AgCuHgSiSe$_4$ (space group Pc, No. 7) | r²SCAN+rVV10 | bulk elastic modulus 62 GPa
Nd$_2$BeSb$_4$ (space group P$\bar{4}$m2, No. 115) | r²SCAN+rVV10 | bulk elastic modulus 69 GPa
fergusonite holmium niobate | r2SCAN | bulk elastic modulus 159 GPa [measured: bulk modulus 185 GPa (fergusonite, monoclinic, 300 K, high-pressure powder XRD)]
MgZn$_2$S$_3$ (space group Cc, No. 9) | r²SCAN+rVV10 | bulk elastic modulus 74 GPa